Calculated properties

## Re2Ta2STe7 (P3m1, trigonal), constrained to the V2Re2STe7 lattice
r2SCAN+rVV10 results
net magnetization: 0.24 μB per atom

## PtNi (Amm2, orthorhombic), +1% axial strain in the [001] direction
MS2 results
net magnetization: 0.66 μB per atom
lab value: unstrained PtNi (disordered, Fm-3m): saturation moment per atom = 0.25 μB (disordered, vibrating sample magnetometer)

## Pt6FeCr (P4/mmm, tetragonal), +0.8% (110) biaxial strain
GGA-PBEsol results
net magnetization: 0.90 μB per atom

## Sn4VTe10 (P-3m1, trigonal)
BEEF-vdW results
net magnetization: 0.12 μB per atom

## CsCl-type PuSb
r²SCAN results
net magnetization: 2.85 μB per atom
lab value: PuSb (Fm-3m): net moment = 0.335 μB/atom (by magnetisation measurements)

## CoV (Pm-3m, cubic), +3% axial strain in the [111] direction
v2-sregTM results
net magnetization: 0.96 μB per atom

## Cu2Co (P-3m1, trigonal)
r²SCAN results
net magnetization: 0.59 μB per atom

## CoNb2 (P-3m1, trigonal)
rSCAN results
net magnetization: 0.46 μB per atom

## beta-CrPO4 (Cmcm), spins alternating (110) planes
optB88-vdW results
net magnetization: 0.00 μB per atom

## Pt3Pd3Fe2 (Fmmm, orthorhombic)
r²SCAN results
net magnetization: 0.00 μB per atom

## ReMoTiS6 (P3m1, trigonal), constrained to the TiMoReSe6 lattice
r2SCAN+rVV10 results
remark: doubtful
net magnetization: 0.05 μB per atom

## CoHgC4N4Se4 (I-4, tetragonal), +1.6% (001) biaxial strain
DFT-LDA results
net magnetization: 0.21 μB per atom